Calculated properties

| Crystal | Space group | Case | Theory | Remark | Result | lab value |
|---|---|---|---|---|---|---|
| FeCoCa3O6 | R-3c | - | r2SCAN+U | - | calculated E_g (direct) 2.53 eV | - |
| NbMoPt6 | Pmm2 | - | r2SCAN meta-GGA | - | asymmetry parameter η of the Mo EFG tensor 0.62 | - |
| Sn4TeS3 | Pm | - | HSE06+SOC | - | intrinsic electron or hole concentration at 300 K 5.3e+13 cm^-3 | - |
| Al4Au3TiLa2 | P-4m2 | - | r2SCAN meta-GGA | - | electric field gradient V_zz at La -6.10 ×10²¹ V/m² | - |
| sulvanite Cu3NbSe4 | P-43m | on the r2SCAN structure | G0W0@r2SCAN | - | calculated E_g (direct) 2.77 eV | smallest direct gap 2.45 eV (powder, optical absorption) |
| TiHfBa2O6 | P4mm | titanium antisite on the hafnium site | r2SCAN with HSE06 band edges | - | emission bandwidth at 300 K for electron capture by a center of charge +1 0.60 eV | - |
| Mn6OF11 | C2 | - | r2SCAN+U shifted to the HSE06 gap | - | 589 nm absorption coefficient due to k-conserving transitions 6.3 per μm | - |
| film of cubic PbTe (100) on cubic ScN (100) | - | - | r2SCAN+rVV10 with HSE06 band edges | this method missed its lab check | VBM of PbTe relative to ScN -0.22 eV; CBM of PbTe relative to ScN -0.94 eV | - |
| Al3ScC3 | P6_3/mmc | hole carriers | HSE06+SOC | - | Seebeck coefficient S at T = 600 K and doping concentration 1e+21 cm⁻³ 56 μV K⁻¹ | - |
| IrCsHBr6 | P1 | - | r2SCAN+rVV10 | - | size of the spin moment per iridium atom with spin-orbit interaction included 0.03 μB | - |
| Ca2SrSbO6 | P1 | - | r2SCAN shifted to the HSE06 gap | - | 589 nm absorption coefficient due to k-conserving transitions 18 per μm | - |
| CoLaCa2Sr | P4/mmm | - | r2SCAN+SOC | - | Sr orbital moment for magnetization along the c axis 0.005 μB; La orbital moment for magnetization along the c axis 0.009 μB; Sr orbital moment for magnetization along the a axis -0.001 μB; La orbital moment for magnetization along the a axis -0.024 μB | - |
| AlFe3 | P6_3/mmc | - | r2SCAN+SOC | - | Fe orbital moment for magnetization along the c axis 0.052 μB; Fe orbital moment for magnetization along the a axis 0.055 μB | - |
| Pt6IrMn | C2/m | - | r2SCAN meta-GGA | - | asymmetry parameter η of the Mn EFG tensor 0.51; electric field gradient V_zz at Ir -2.95 ×10²¹ V/m²; asymmetry parameter η of the Ir EFG tensor 0.53 | - |
| InAu2FeO6 | C2/c | - | r2SCAN+SOC | - | μ_orb of Fe (spins ∥ [4 0 −1]) 0.026 μB; orbital contribution to the Fe magnetic moment with spins oriented along [0.19 0 1] 0.020 μB | - |
| In14GaBi | P4/mmm | - | r2SCAN meta-GGA | - | energy above the ground-state hull 60 meV atom⁻¹ | - |